rhombohedral ScInTe$_3$ in R3m by HSE => theoretical band gap E$_g$ 1.22 eV
orthorhombic La$_3$Co$_4$Si$_4$ in Immm by r²SCAN => formation energy from the elements -0.54 eV/atom
LuCrO4 in I41/amd by r²SCAN+U => shear modulus μ 55 GPa, Young's modulus 148 GPa
C14 HfAl$_2$ by r²SCAN+rVV10 => formation energy from the elements -0.51 eV/atom
monoclinic ZrSnO$_4$ in P2/c by r²SCAN => magnetization M 0.00 μ_B/atom
hexagonal TiCoGa in P$\bar{6}$2m by r²SCAN (remark: the magnetic order is undecided) => largest atom-resolved magnetic moment 0.93 μ_B, magnetic polarization J 0.03 T, abs(P(E$_F$)) 12 %, ferromagnetic stabilization energy relative to the lowest competing magnetic order -15 meV per magnetic atom
ScNiB2 in Pnma by r²SCAN => density 5.06 g/cm3, energy relative to the most stable decomposition products 94 meV atom⁻¹, cohesive energy E$_c$ 5.88 eV/atom, DOS at the Fermi level 0.44 per eV per atom
cubic Nb$_3$Ni in Pm$\bar{3}$n, (111) surface by RPBE (remark: on (111), O next to Nb, H to Nb and Ni) => RPBE activation energy for H$_2$O* dissociation 0.38 eV, RPBE transition-state energy for H$_2$O dissociation -0.29 eV, RPBE dissociative adsorption energy of H$_2$O (adjacent fragments) -1.73 eV
orthorhombic manganese germanium nitride by r²SCAN => magnetization M 0.00 μ_B/atom
monoclinic Na$_2$Ti$_6$O$_{13}$ (disodium hexatitanate) in C2/m by r²SCAN => density 3.51 g/cm3, energy relative to the most stable decomposition products -2 meV atom⁻¹, cohesive energy E$_c$ 6.36 eV/atom
rhombohedral Pb$_3$CoSn$_{12}$Te$_{16}$ in R3m by r²SCAN+rVV10 => density 6.82 g/cm3, energy relative to the most stable decomposition products 39 meV atom⁻¹, cohesive energy E$_c$ 3.27 eV/atom, DOS at the Fermi level 0.07 per eV per atom
orthorhombic Ni$_7$Ge$_4$ in Cmcm by r²SCAN => shear modulus μ 53 GPa, Young's modulus 146 GPa
hexagonal Gd$_2$PdAl$_3$ in P6$_3$/mmc, (10$\bar{1}$2) surface by r²SCAN => surface energy σ 1.39 J m-2
Th2Hg in I4/mcm by r²SCAN => B$_0$ 74 GPa
orthorhombic LiCuVO$_4$ (lithium copper vanadate) in Imma by r²SCAN => volume per atom 10.1 Å³/atom [experiment: volume 10.26 Å³/atom (diffraction)]
beta-tantalum metal in P4$_2$/mnm, dilute limit of Ni doping by r²SCAN => Ta-site substitutional solution enthalpy of Ni -0.31 eV, E$_{sol}$(Ni_Ta) at the solubility limit 0.43 eV, misfit volume of substitutional nickel on the tantalum sublattice -9.0 Å^3
KIn5Se8 in C2/m by r²SCAN+rVV10 => B$_0$ 36 GPa
tetragonal γ-lithium metaaluminate by r²SCAN+rVV10 => theoretical minimum direct band gap 5.47 eV
AlFe2Dy in P-3m1 by r²SCAN => density 7.49 g/cm3, energy relative to the most stable decomposition products 60 meV atom⁻¹, DOS at the Fermi level 0.54 per eV per atom
monoclinic Cu$_2$ZnGeTe$_3$Se in Cm by HSE => theoretical minimum direct band gap 0.56 eV
orthorhombic Tb$_2$GaSe in Cmcm by r²SCAN => volume per atom 24.0 Å³/atom
orthorhombic BaYCuS$_3$ in Cmcm by r²SCAN => volume per atom 23.2 Å³/atom
V3N2 in P63/mmc by r²SCAN (remark: the magnetic order is undecided) => largest atom-resolved magnetic moment 0.50 μ_B, magnetic polarization J 0.00 T, abs(P(E$_F$)) 0.00 %, ferromagnetic stabilization energy relative to the lowest competing magnetic order -2 meV per magnetic atom
orthorhombic CaIrO$_3$ (calcium iridate) in Pnma, V$_\text{O}^{0}$ center, in the oxygen-rich limit by r²SCAN => formation enthalpy 3.67 eV
rhombohedral Ba$_2$SrTeO$_6$ in R$\bar{3}$ by QSGW with the vertex => quasiparticle band gap from QSGW including vertex corrections 6.76 eV, smallest direct gap in vertex-corrected quasiparticle self-consistent GW 6.88 eV
B1 rubidium chloride by r²SCAN+rVV10 => surface energy of the most stable (111) termination 0.45 J m-2
TiAu4 in I4/m, (110) surface by r²SCAN => surface energy σ 1.31 J m-2
wolframite indium orthotantalate by r²SCAN => density 8.23 g/cm3, energy relative to the most stable decomposition products -58 meV atom⁻¹, cohesive energy E$_c$ 6.25 eV/atom
orthorhombic Y$_5$Ge$_4$ in Cmce, (010) surface by the study of adsorption in HSE06+D4 (starting from r²SCAN's structures) => energy change on oxygen adsorption using the HSE06 hybrid functional with Grimme's D4 dispersion -3.768 eV
DyTiSi in P4/nmm, (001) surface, slab: large by RPBE => RPBE adsorption energy of N -0.92 eV
orthorhombic PrGeBi in Cmcm by r²SCAN+rVV10 => average vacancy-set energy 1.40 eV
triclinic Cs$_4$Ga$_2$Se$_5$ in P$\bar{1}$ by r²SCAN+rVV10 => density 4.54 g/cm3, energy relative to the most stable decomposition products 3 meV atom⁻¹, cohesive energy E$_c$ 3.32 eV/atom